Calculated properties

Crystal & Symmetry & Case & measured & Method & Volume [Å³ per atom] \\
\hline
Na$_{2}$SeO$_{4}$ (sodium selenate) & Fddd, orthorhombic & [001] axis strained uniaxially by +0.8% & unstrained Na2SeO4 (Fddd): volume = 13.94 Å³/atom (diffraction) & PBE+D3(BJ) & 14.2 \\
Ag$_{2}$CuSn & P3m1, trigonal & pressurized to 10 GPa & - & PET-OMat-S (machine-learned potential) & 16.8 \\
LaYH$_{6}$O$_{6}$ & P$\bar{6}$, hexagonal & (0001) plane strained biaxially by +2.4% & - & DFT-r2SCAN & 9.6 \\
Hf3ZrO8 & P-4m2 & +3% biaxial strain in the (100) plane & - & SevenNet-0 (machine-learned potential) & 11.8 \\